Calculated properties

CsBaSi2NH6F22 (space group P1)
functional: r2SCAN
density: 2.78 g/cm³
energy above competing phases: 15 meV/atom
cohesive energy: 3.85 eV/atom

In₂BeSi₅S₁₂ (space group #1)
functional: HSE06
calculated least direct gap: 3.59 eV

Zn3In2O4 (space group R-3m)
functional: r2SCAN
density: 6.81 g/cm³
energy above competing phases: 232 meV/atom
cohesive energy: 3.49 eV/atom
states at Fermi level: 0.36 per eV per atom

tetragonal Cu₃AsS₄
functional: HSE06
calculated band gap: 0.73 eV
experiment: band gap = 1.2 eV

ordered Mg₀.₂₅Zn₀.₇₅Se (space group #215), (331) surface
functional: r2SCAN
surface energy: 0.59 J/m²

Rh₃Fe₂Nb (space group #164)
functional: r2SCAN
remark: the magnetic order is undecided
largest atomic moment: 3.18 μB
magnetisation: 0.00 T
size of the spin polarisation at Fermi level: 0.00 %
lead of parallel spins over the best other order: -1 meV per magnetic atom

ordered K₁.₅Na₀.₅RuO₄ (space group #15)
functional: HSE06
calculated band gap: 2.47 eV

CaFeO₅As (space group #19)
functional: r²SCAN+U
calculated least direct gap: 2.38 eV

HfIn₂O₅ (space group #14)
functional: r2SCAN
density: 7.99 g/cm³
cohesive energy: 5.64 eV/atom

Li2Zn3P2H2 (space group P1)
functional: r2SCAN
density: 2.92 g/cm³
energy above competing phases: 35 meV/atom
cohesive energy: 2.52 eV/atom
states at Fermi level: 0.06 per eV per atom

Ti4CrC3 (space group Pbcm)
functional: r2SCAN
net magnetic moment: 0.00 μB per atom

LiGeTe₂ (space group #2)
functional: r²SCAN+rVV10
density: 4.91 g/cm³
energy above competing phases: -7 meV/atom
cohesive energy: 3.16 eV/atom
experiment: LiGeTe2 (triclinic): density = 4.9 g/cm³ (X-ray density)